Simulation summary

ScRh3 in Pm-3m
functional: GGA-PBE
net spin moment: 0.00 μ_B/atom

Au7Cd in P-6m2
functional: r2SCAN meta-GGA
mean atomic volume: 17.8 Å^3/atom

SrCaPt2 in Cmcm
functional: GGA-PBE
theoretical density: 8.55 g/cm3
energy above the convex hull of competing phases: 81 meV/atom
energy of cohesion: 4.42 eV/atom
density of states at the Fermi level: 0.34 per eV per atom

RbCuSe2 in Cmcm
functional: r2SCAN meta-GGA
theoretical density: 3.53 g/cm3
energy above the convex hull of competing phases: 63 meV/atom

2-manganese tetraphosphide
functional: r2SCAN+rVV10
E_form: -0.38 eV/atom

TlAg5Se3 in Cmcm
functional: GGA-PBE
theoretical density: 7.79 g/cm3
energy above the convex hull of competing phases: 29 meV/atom
energy of cohesion: 2.62 eV/atom

K2OsNbO6 in Fm-3m
functional: r2SCAN meta-GGA
E_form: -2.13 eV/atom

delafossite silver chromium dioxide in R-3m, start: HSE06
functional: spin-polarised G0W0@HSE06
separation between the conduction band edge and the lowest unoccupied d level in G₀W₀ starting from HSE06: 0.20 eV

Ba2Fe4Cr2O11 in R3
functional: r2SCAN+U
max. atomic moment: 3.68 Bohr magnetons
spontaneous magnetization: 0.00 T
FM stabilisation energy against the most favourable competing order: -236 meV per magnetic atom

K2PdI6 in I4/mmm
functional: HSE06 with spin-orbit coupling
offset of the lowest direct bandgap above the fundamental bandgap (HSE06 hybrid functional with spin–orbit interaction): 0.50 eV
HSE06 band gap reduction due to spin-orbit coupling: 0.20 eV

strontium yttrium tantalate (Sr2YTaO6) in Fm-3m
functional: r2SCANh
theoretical direct band gap: 4.91 eV
theoretical density: 6.22 g/cm3
energy above the convex hull of competing phases: 67 meV/atom
experiment: Sr2YTaO6 (P21/c): optical gap = 4.7 eV (at room temperature, from the onset of optical absorption)

Na4Ti3O6 in R-3m
functional: r2SCAN meta-GGA
remark: the magnetic order is undecided
net spin moment: 0.08 μ_B/atom

U2NiP in Pnma
functional: r2SCAN meta-GGA
max. atomic moment: 2.22 Bohr magnetons
spontaneous magnetization: 0.00 T
absolute spin polarisation at the Fermi level: 0.0 %
FM stabilisation energy against the most favourable competing order: -35 meV per magnetic atom

Sr2Mn2BiAs3 in Imm2, transition: Néel
functional: r2SCAN fit to orders
θ_CW (fit to energies of magnetic configurations): -2160 K
magnon bandwidth from energy mapping: 144 meV
magnon velocity v_m by energy-mapping analysis: 44.4 km/s

K4Th3O8 in C2/m
functional: GGA-PBE
theoretical density: 5.34 g/cm3
energy above the convex hull of competing phases: 97 meV/atom
energy of cohesion: 5.91 eV/atom

K2FeInO4 in I-4
functional: r2SCAN+rVV10
max. atomic moment: 3.67 Bohr magnetons
spontaneous magnetization: 0.00 T
FM stabilisation energy against the most favourable competing order: -4 meV per magnetic atom

BaSrPb in Pnma
functional: HSE06 hybrid DFT
theoretical direct band gap: 0.45 eV

NaLa2TaO6 in P21/c
functional: r2SCAN+rVV10
theoretical density: 7.01 g/cm3
energy above the convex hull of competing phases: -8 meV/atom
energy of cohesion: 6.90 eV/atom

G-phase Ta6Ni16Si7
functional: GGA-PBEsol
mean linear thermal expansion coefficient at 300 K (full QHA, PBEsol): 8.8 ×10⁻⁶ K⁻¹
PBEsol thermal expansion mode cancellation ratio −α_neg/α_pos at 300 K: 0.0 %

LaRhBi in Pnma
functional: GGA-PBE
theoretical density: 9.98 g/cm3
energy above the convex hull of competing phases: 21 meV/atom
energy of cohesion: 4.92 eV/atom
density of states at the Fermi level: 1.022 per eV per atom

BaSrIr2Sn2 in P4/nmm
functional: r2SCAN meta-GGA
bulk modulus B: 46 GPa

NaInSn2 in C2221
functional: r2SCAN meta-GGA
E_form: -0.21 eV/atom

Li2BeSiS4 in I-4
functional: HSE06 hybrid DFT
mean atomic volume: 17.7 Å^3/atom

GeS2 in Pna21
functional: r2SCAN meta-GGA
theoretical density: 3.16 g/cm3
energy of cohesion: 3.63 eV/atom
experiment: GeS2 (phase not stated): density = 2.94 g/cm³ (287 K), cohesive energy = 3.63 eV per atom (heats of formation)